vdW-DF3-opt2 gives pyrite-type RuS2 (space group Pa-3) a calculated band-gap energy of 0.49 eV. When it is measured, the band gap is 1.3 eV (pyrite, indirect, approximate, optical absorption).

hybrid DFT (HSE06) predicts that chalcopyrite CuGaTe2 (space group I-42d) (structure relaxed with r2SCAN+rVV10) has a calculated band-gap energy of 1.35 eV. When CuGaTe2 (I-42d) is measured, the band gap is 1.18 eV (chalcopyrite).

vdW-DF3-opt2 gives orthorhombic perovskite TbScO3 (remark: 4f levels left out) a calculated band-gap energy of 4.48 eV. When TbScO3 (Pnma) is measured, the optical gap is 5.61 eV (extrapolated as a direct edge, at an unstated temperature, by spectroscopic ellipsometry, on a film).

rVV10 predicts that CdCl2 (space group R-3m) has a calculated band-gap energy of 3.04 eV. As measured, it has a band gap of 6.4 eV (single crystal, near-normal-incidence reflectance).

HISS gives OsTe2 (space group Pa-3) (on the r2SCAN structure) a calculated band-gap energy of 0.70 eV.

r2SCAN+rVV10 gives rutile FeF2 (space group P42/mnm) a calculated band-gap energy of 1.28 eV.

LAK predicts that K2Ca(CO3)2 (space group R-3m) has a calculated band-gap energy of 4.97 eV.

PBE0 gives δ-NaAsSe2 a calculated band-gap energy of 2.49 eV. Measurements on NaAsSe2 (gamma, monoclinic Pc) find a band gap of 1.87 eV (powder, 300 K, diffuse reflectance).